Calculated properties

crystal, symmetry, case, theory, remark, result, lab value
tetragonal Cs2Cu6Au9 intermetallic, P4/mmm, -, PBE, -, calculated density 11.27 g/cm3; energy above the convex hull of competing phases 52 meV atom⁻¹; atomisation energy per atom 3.03 eV/atom; density of states at the Fermi energy 0.27 per eV per atom, -
"WS2, doped with 10^20.34 cm⁻³ Nb, grown at 650 °C with anion share 0.85", -, -, VASP (PBEsol with hybrid band edges), -, decimal logarithm of the hole number density per cubic centimetre 19.58; thermodynamic supersaturation -0.00964 eV, -
900 °C-grown Ge with 10^20.37/cm³ Ga doping, -, -, VASP (PBEsol with hybrid band edges), "in holes, at the solubility limit", log10 of the doping limit in cm⁻³ 20.67, -
rhombohedral beryllium platinum fluoride BePtF6, R-3, -, r²SCAN, -, net spin moment 0.00 μB/atom, -
tetragonal lutetium thorium antimonide LuThSb, I4/mmm, -, r2SCAN+rVV10, -, V/N 28.2 Å³ per atom, -
monoclinic magnesium tin iodide MgSnI4, C2/m, -, r2SCAN+rVV10, -, formation energy per atom -0.86 eV/atom, -
orthorhombic radium nickel palladium silicide RaNiPdSi2, Pbcm, -, HSE06, -, calculated bandgap energy 0.00 eV, -
orthorhombic rubidium cadmium hafnium fluoride RbCdHfF7, Cmcm, -, r²SCAN, -, net spin moment 0.00 μB/atom, -
"MoSe2: monolayer MoSe2 with 1 F, 1 Mo and 1 O added, and 1 Se removed, structure 62b1e6", -, -, our DFT code (PBEsol), -, net change in energy since the start -5.34 eV, -
"GeCl3(NMe2), 450 °C", -, -, our DFT code (PBE-D3), -, reaction energy ΔE on oxide -0.15 eV; common logarithm of the selectivity for the oxide surface 1.04; log₁₀ of the exposure needed for conformal coating of the hole (Pa·s) 3.31; log₁₀ of the slower surface's fractional coverage θ_slow -0.61, -
Hg2PCl2, C2/m, -, r²SCAN, -, V/N 24.1 Å³ per atom, -
"TiC/HfO2 (1.9 nm)/SiO2 (0.7 nm) stack with 1 Ti in the cap plane, 3 N in the O plane and 4 Al in the contact plane", -, -, PBEsol rigid separation, -, W_sep 6.02 J m-2, -
hexagonal thallium zinc chloride TlZnCl3, P63/mmc, -, DD-r2SCANH with spin-orbit coupling, -, calculated bandgap energy 5.53 eV, -
(10-11) hexagonal strontium molybdenum nitride SrMo2N3 surface, P-6m2, -, r2SCAN+rVV10, perhaps lowered by a distortion, specific surface energy 1.26 J m-2, -
BaBeSiO4, P63, -, r²SCAN, -, V/N 13.0 Å³ per atom, -
SnSe doped to 10^19 cm⁻³ with sodium and grown at 450 °C with the anion chemical potential a fraction 1 of the way from the anion-poor to the anion-rich limit, -, -, VASP (PBEsol with hybrid band edges), -, decimal logarithm of the hole number density per cubic centimetre 19.09; log10 of the compensating charge density in e/cm³ 13.6; log₁₀(solubility/cm⁻³) 19.93; thermodynamic supersaturation -0.275 eV, -
NiGeTe, P21/c, -, PBEsol, -, V/N 18.6 Å³ per atom, -
Ti3Nb2Ge3, C2/m, -, r²SCAN, -, formation energy per atom -0.66 eV/atom, -
rhombohedral Al2H3F3, R32, -, the Wannier-Mott model (on r2SCAN's masses and permittivity), -, Wannier–Mott exciton Rydberg energy Ry* 0.654 eV; Wannier-Mott exciton radius 4.2 Å, -
(100) orthorhombic cesium beryllium aluminum sulfide CsBe2AlS4 surface, Ima2, alternative slab cut, r2SCAN+rVV10, may be polar, specific surface energy 0.74 J m-2, -
BaTiN2, P4/nmm, -, r²SCAN, -, formation energy per atom -1.52 eV/atom, -
NaPd3H2, P-3m1, -, r2SCAN+rVV10, -, calculated density 7.96 g/cm3; energy above the convex hull of competing phases 95 meV atom⁻¹; atomisation energy per atom 3.29 eV/atom; density of states at the Fermi energy 0.37 per eV per atom, -
orthorhombic BaGd3Pt4 intermetallic, Pmmn, -, BEEF-vdW, the magnetic order is undecided, net spin moment 2.68 μB/atom, -
CoPt4CuAl2, P4/mmm, -, r²SCAN, -, largest atom-resolved magnetic moment 2.01 Bohr magnetons; volume magnetization μ0M 0.22 T; unsigned degree of spin polarisation at EF 39 %; energy of the lowest non-ferromagnetic order relative to the ferromagnetic state 5 meV per magnetic atom, -
thallium in copper at −1.5 GPa and 230 °C, -, -, PBEsol barriers and modes in the five-frequency model, positive pressure is hydrostatic tension, log10 of the solute diffusion coefficient in cm²/s -20.58, -
trigonal molybdenum aluminum boride MoAlB4, P-3m1, -, "r2SCAN, with faces that PET-OMat relaxed and DFT didn't", -, "nanoparticle formation energy at a size of 5 nm, from slabs relaxed only with a machine-learned interatomic potential -0.041 eV/atom", -
cubic rubidium tin oxide Rb2Sn2O3, I213, -, r²SCAN, -, V/N 23.2 Å³ per atom, Rb2Sn2O3 (R-3m): volume 23.07 Å³/atom (diffraction)
monoclinic sodium aluminum telluride Na3AlTe3, C2/c, Sb substitutional on Te, "r2SCAN+rVV10, against HSE06's band edges", -, donor transition level below the conduction band minimum 2.15 eV; acceptor transition level of the dopant relative to the valence-band maximum 1.13 eV; depth of the deepest CTL from the closest band edge 1.13 eV, -
LiLa3, Pm-3m, (110) surface, PBE, -, specific surface energy 0.68 J m-2, -
"MoS2 with 25% WS2, doped with 10^20.6 cm⁻³ Ta, grown at 800 °C with anion share 0 and 10^−4 bar of hydrogen, annealed at 675 °C", -, -, our DFT code (r2SCAN), "hydrogen from H2 or its compound with the anion, whichever gives it the lower chemical potential", decimal logarithm of the hole number density per cubic centimetre 20.60; log₁₀(solubility/cm⁻³) 20.66; thermodynamic supersaturation -0.0392 eV, -
monoclinic potassium aluminum telluride KAlTe2, C2/c, -, r2SCAN+rVV10, -, formation energy per atom -0.94 eV/atom, -
orthorhombic radium nickel silicide RaNiSi, Pnma, -, r²SCAN, -, net spin moment 0.00 μB/atom, -